First-principles data

Crystal & Space group & System & Functional & Remark & Result & measured \\
\hline
CrNiP2 & P63/mmc & - & r2SCAN & - & site magnetic moment (max.) 1.17 μ_B; saturation magnetization 0.00 T; unsigned degree of spin polarisation at E$_F$ 0.00 %; E(lowest non-FM order) − E(FM) -21 meV per magnetic atom & - \\
Al$_4$MgAs$_4$Te & Cmc2$_1$ & - & HSE06 & - & computed E$_g$ (direct) 2.10 eV; computed E$_g$ (with SOC) 1.99 eV & - \\
Ga$_3$Sr$_2$Ge & Fmmm & (111) facet & r2SCAN & on (111), C next to Sr, H to Ga and Sr & dissociation barrier of adsorbed CH$_4$ (r2SCAN) 1.38 eV; CH$_4$ dissociation barrier starting from the gas-phase molecule at the r2SCAN level 1.22 eV; r2SCAN transition-state energy for CH$_4$ dissociation 1.22 eV & - \\
V$_2$Mg$_3$O$_8$ & P4$_3$32 & ion: Cu, by: interstitial, directions: 1 & a search for hops corrected in HSE06 (with a learned potential, which alone relaxed some or all structures) & - & lowest barrier to long-range interstitial Cu migration with the HSE06 hybrid functional 2.31 eV & - \\
BiBa$_2$KI$_2$ & P4/mmm & - & r2SCAN+rVV10 & - & average volume per atom 39.9 Å³/atom & - \\
willemite (Zn$_2$SiO$_4$) & - & - & r2SCANh & - & average volume per atom 12.3 Å³/atom & volume 12.52 Å³/atom (diffraction) \\
Al$_4$SiC$_4$ & I-42m & - & r2SCAN & - & compression modulus 168 GPa & Al4SiC4 (P63mc): bulk modulus 182 GPa (powder, 295 K, energy-dispersive synchrotron X-ray diffraction to 6 GPa) \\
Nb3Ir2SnO & Fd-3m & - & r2SCAN & - & average volume per atom 15.4 Å³/atom & - \\
Ir$_2$Sr$_5$O$_9$ & P321 & - & r2SCAN & - & magnetization M 0.00 Bohr magnetons per atom & - \\
Na8Al6HSi6O26F & P1 & - & r2SCAN & - & average volume per atom 13.8 Å³/atom & - \\
Sn$_7$Ga$_{16}$NiO$_{40}$ & P1 & - & r2SCANh & - & magnetization M 0.00 Bohr magnetons per atom & - \\
Hf2GaAl & P21/c & (021) surface & r2SCAN & - & vacuum work function 4.54 eV & - \\
In2SiSe4 & I222 & (001) surface & r2SCAN+rVV10 & - & specific surface energy 0.22 J m-2 & - \\
GaSiO$_3$ & P-31m & - & HSE06 & - & computed E$_g$ (direct) 5.44 eV & - \\
Ta5WCrC5 & Cmmm & - & r2SCAN & - & compression modulus 295 GPa & - \\
VTaB$_2$ & Pmc2$_1$ & - & r2SCAN & - & modulus of rigidity (G) 230 GPa; tensile modulus 546 GPa & - \\
FeMoTi$_2$ & Fm-3m & - & r2SCAN & - & compression modulus 138 GPa & - \\
NbK$_5$O$_5$ & C2/c & (010) facet & r2SCAN & on (010), next to K and O & energy of dissociatively adsorbed H$_2$ with adjacent fragments, using the r²SCAN functional -1.13 eV & - \\
Re$_6$Hf$_2$Lu & R-3m & - & r2SCAN & - & magnetization M 0.00 Bohr magnetons per atom & - \\
Ti$_3$Si$_2$ & P6$_3$22 & - & r2SCAN & - & compression modulus 145 GPa & - \\
In$_8$Sc$_7$CdTe$_{16}$ & C2/m & - & r2SCAN+rVV10 & - & formation energy per atom -0.91 eV per atom & - \\
Fe$_6$GeSi & P-6m2 & - & r2SCAN & - & site magnetic moment (max.) 2.59 μ_B; saturation magnetization 1.82 T; unsigned degree of spin polarisation at E$_F$ 22 %; E(lowest non-FM order) − E(FM) 65 meV per magnetic atom & - \\
WBe$_4$N$_4$ & P3m1 & gap: HSE06, wavelength: 589, thickness: 500 & an independent-particle absorption spectrum (r2SCAN, shifted to HSE06's gap) & - & computed offset of the absorption edge above E$_g$ 0.70 eV; refractive index n (λ = 589 nm) 2.81; birefringence value (Δn) at λ = 589 nm 0.441 & - \\
Ca2ErTaO6 & Pc & U: 2, valence: 3 & r2SCAN+U, with Er³⁺ and U = 2 eV & - & r2SCAN+U energy of the highest occupied 4f state -0.9 eV; r2SCAN+U energy of the lowest unoccupied 4f state 4.3 eV & - \\
K$_2$NaY$_2$As$_3$O$_{12}$ & I4$_1$/acd & - & r2SCAN & - & high-frequency dielectric constant ε$_∞$ (r2SCAN) 2.96 & - \\
CrSi2-type Al$_2$W & - & (11-21) facet & r2SCAN & perhaps lowered by a distortion & specific surface energy 1.65 J m-2 & - \\
HfTa2B6 & P6/mmm & - & PBEsol & - & modulus of rigidity (G) 230 GPa; tensile modulus 550 GPa & - \\
Be3Se2S & Imm2 & - & r2SCAN & - & high-frequency dielectric constant ε$_∞$ (r2SCAN) 5.39 & - \\
BeIr$_2$Si & Fm-3m & - & BEEF-vdW & - & average volume per atom 12.1 Å³/atom & - \\
Sc$_2$CaO$_4$ & Pnma & missing O atom & r2SCAN, against HSE06's band edges & - & O vacancy donor level below the CBM 1.06 eV; distance of the deepest charge transition level from the closer band edge 2.07 eV & - \\
CaY$_7$Si$_3$O$_{20}$As & P1 & neutral missing O atom, μ_O at the O-rich limit & r2SCAN & - & E$_{form}$ 2.69 eV & - \\
ReTaBaO$_7$ & R-3 & - & r2SCAN & - & ρ 6.59 g/cm³; decomposition energy ΔE$_d$ (compound minus competing phases) 50 meV per atom; cohesive energy (E$_{coh}$) 6.38 eV per atom & - \\